Simulation summary

NbMoPd (P4/nmm), (001)-plane biaxial strain: -1% by DFT (PBEsol) => average volume per atom 15.7 Å³ per atom
TiMoPtCu (Pmmm) by SCAN+rVV10 => average volume per atom 14.1 Å³ per atom
ZrAgGa2 (P4/mmm) by rSCAN => average volume per atom 17.4 Å³ per atom
GaAl2P3 (I-4m2), -1.2% [001] uniaxial strain by DFT (PBEsol) => average volume per atom 20.2 Å³ per atom
TaMo3 (Fm-3m) by rev-vdW-DF2 => average volume per atom 16.1 Å³ per atom
Ga3Al2N3As2 (R3m) by DFT (PBEsol) => average volume per atom 15.1 Å³ per atom
Sr2Ca2I3Br5 (Cm) by HSE06+D3 => average volume per atom 40.0 Å³ per atom
Rb2NaIrCl6 (Fm-3m) by vdW-DF3-opt2 => average volume per atom 25.5 Å³ per atom
Mg2Hf2AsP3 (Pm) by HSE06 hybrid DFT => average volume per atom 19.1 Å³ per atom
PtRh3 (Pm-3m) by DFT (PBEsol) => average volume per atom 13.9 Å³ per atom
HfPt2In (P4/mmm) by HSE06 hybrid DFT => average volume per atom 18.4 Å³ per atom
PbTe (P63/mmc) by HSE06 hybrid DFT => average volume per atom 35.2 Å³ per atom; vs observed: PbTe (Fm-3m): volume = 33.36 Å³/atom (120 K, diffraction)
GePTe3 (R-3) by vdW-DF3-opt2 => average volume per atom 28.6 Å³ per atom
sphalerite ZnSe, at a pressure of 2 GPa by DFT (PBEsol) => average volume per atom 21.7 Å³ per atom; vs observed: ZnSe (F-43m) at ambient pressure: volume = 22.55 Å³/atom (diffraction)
Cd4SnS5 (I4/mmm) by PET-OMAD-S (machine-learned potential) => average volume per atom 20.4 Å³ per atom
FeSn4 (I4/mmm) by r2SCAN meta-GGA => average volume per atom 22.9 Å³ per atom
Ba2ZnO3 (Immm) by DFT (PBEsol) => average volume per atom 16.6 Å³ per atom; vs observed: Ba2ZnO3 (C2/c): volume = 17.36 Å³/atom (diffraction)
beta-MoGe2 (I4/mmm), -1.2% [100] uniaxial strain by r2SCAN meta-GGA => average volume per atom 14.9 Å³ per atom; vs observed: unstrained MoGe2 (Pnma): volume = 15.65 Å³/atom (diffraction)
Li3PSe4 (I-42m) by HISS => average volume per atom 22.8 Å³ per atom
InGaAl2N4 (C2/m), at a pressure of 2.5 GPa by PET-MAD-S 1.6+D3(BJ) (machine-learned potential) => average volume per atom 9.4 Å³ per atom
Mg3CdO4 (Pmmm), -0.75% [100] uniaxial strain by PET-MAD-S 1.6+D3(BJ) (machine-learned potential) => average volume per atom 10.2 Å³ per atom
InAl4P3As2 (I-4m2) by PET-MAD-S 1.6 (machine-learned potential) => average volume per atom 22.4 Å³ per atom
WC-type HfS (P-6m2) by DFT-LDA => average volume per atom 16.3 Å³ per atom
Sr2MgS3 (P-3m1) by rev-vdW-DF2 => average volume per atom 23.7 Å³ per atom
Ga3AlPAs3 (Pmm2), -1.5% uniaxial strain along [010] by DFT-LDA => average volume per atom 21.6 Å³ per atom
TiAlCu2 (P4/nmm) by HSE06 hybrid DFT => average volume per atom 13.8 Å³ per atom; vs observed: TiAlCu2 (Fm-3m): volume = 13.66 Å³/atom (diffraction)
HgCd3Te4 (I-42m) by DFT (PBEsol) => average volume per atom 34.2 Å³ per atom
Fe2CoSn (F-43m) by DFT (PBEsol) => average volume per atom 12.8 Å³ per atom
Ba2SrMn2O8 (R-3m) by r2SCAN meta-GGA => average volume per atom 15.1 Å³ per atom
SrPbSn2O6 (R3), +1.6% [0001] uniaxial strain by r2SCAN meta-GGA => average volume per atom 15.3 Å³ per atom
CaAsH (P21/m) by PET-OMat-S (machine-learned potential) => average volume per atom 19.2 Å³ per atom
Ba2LaNbO6 (I4/m) by PET-OMAD-S (machine-learned potential) => average volume per atom 16.1 Å³ per atom; vs observed: Ba2LaNbO6 (C2/m): volume = 15.61 Å³/atom (300 K, diffraction)